DFT results

tetragonal LaNiN (P42/mmc, tetragonal) / linear response in PBEsol / total EPC strength: 0.40
monoclinic K3Bi2(PO4)3 (C2/c, monoclinic) / r²SCAN / density ρ: 4.79 g/cc / decomposition energy ΔEd (compound minus competing phases): -9 meV atom⁻¹ / cohesive energy: 4.83 eV per atom
rhombohedral ScIn3Br6 (R-3, rhombohedral), gap: HSE06, wavelength: 589, thickness: 500 / r2SCAN with independent particles and HSE06's gap, where absorption reaches 1 per μm (remark: by direct transitions alone, 0.31 eV above the indirect gap) / threshold energy hν for an absorption coefficient of 1 per micron: 3.13 eV
tetragonal HgI4 (P-4m2, tetragonal) / r²SCAN / density ρ: 5.11 g/cc / decomposition energy ΔEd (compound minus competing phases): 71 meV atom⁻¹ / cohesive energy: 1.25 eV per atom / electronic density of states at the Fermi level N(EF): 0.18 per eV per atom
NaCl-type copper monochloride / r²SCAN / ε∞: 5.88 / min. optical phonon freq.: 43 cm⁻¹ / wavenumber of the highest vibrational mode at the Brillouin zone center with TO–LO splitting: 153 cm⁻¹ / in-phase vibration frequency of Cu and its periodic replicas: 57 cm⁻¹ [measured: CuCl (zincblende, F-43m): electronic permittivity = 3.57]
Li2HfWO6 (R3) / r²SCAN / density ρ: 7.38 g/cc / decomposition energy ΔEd (compound minus competing phases): 41 meV atom⁻¹ / cohesive energy: 6.25 eV per atom
cubic CaNiH3 (Pm-3m, cubic) / r²SCAN / cell volume per atom: 8.6 Å³/atom [measured: volume = 8.96 Å³/atom (diffraction)]
rhombohedral Lu3(BO3)(CO3)3 (R-3c, rhombohedral) / r²SCAN / formation energy per atom: -2.60 eV per atom